Simulation summary

Formula & Symmetry & Case & Theory & Remark & Formation energy [eV per atom] & experiment \\
\hline
Pt2AgCu3 & Amm2 & - & rev-vdW-DF2 & doubtful: it includes the strain energy of another functional's geometry & -0.04 & - \\
Ti$_2$PdZn & P4/mmm & - & PET-OMAD-S (machine-learned potential) & doubtful: it relaxed to a cell whose proportions differ from the given one's by over 8% & -0.36 & - \\
Mn$_3$Sn & P6$_3$/mmc & - & DFT (LDA) & doubtful: it includes the strain energy of another functional's geometry & 0.26 & - \\
WMoTe4 & Cm & - & PET-OMat-S+D3(BJ) (machine-learned potential) & - & -0.18 & - \\
MgZnSe$_2$ & P3m1 & - & PET-MAD-S 1.6 (machine-learned potential) & - & -1.15 & - \\
ZrNiSi$_2$ & Pmn2$_1$ & - & optB86b-vdW & doubtful: it includes the strain energy of another functional's geometry & -0.64 & - \\
monoclinic dicopper tin trisulfide & - & - & DFT-PBEsol & - & -0.37 & formation enthalpy -263.8 kJ/mol, or -0.4557 eV/atom (powder, measured enthalpy of 2CuS + SnS reaction) \\
Sn$_4$MgCd$_3$O$_8$ & - & 2D sheet & MACE-MPA-0+D3(BJ) (machine-learned potential) & - & -1.22 & - \\
ScAlB$_2$N$_4$ & P3m1 & - & DFT (LDA) & - & -1.19 & - \\
Si$_3$GeSn$_2$ & Cm & - & DFT-PBE & - & 0.11 & - \\
InGaP2 & Pmn21 & - & MACE-MPA-0+D3(BJ) (machine-learned potential) & - & -0.27 & - \\
Ga$_2$SSe & P-6m2 & - & MACE-MPA-0+D3(BJ) (machine-learned potential) & - & -0.66 & - \\
HfSi & P63/mmc & - & DFT-PBEsol & - & -0.46 & HfSi (Pnma): formation enthalpy -142 kJ/mol (298 K) \\
MoO3-II & P21/m & - & DFT-r2SCAN & doubtful: it includes the strain energy of another functional's geometry & -2.09 & MoO3 (Pnma): formation enthalpy -745.3 kJ/mol (298 K, Kubaschewski thermochemical tables) \\
SnO & Pmn21 & - & DFT (LDA) & doubtful: it includes the strain energy of another functional's geometry & -1.39 & SnO (tetragonal, P4/nmm): formation enthalpy -286 kJ/mol \\
In$_4$TeSe$_2$S & Pm & - & MACE-MPA-0+D3(BJ) (machine-learned potential) & - & -0.45 & - \\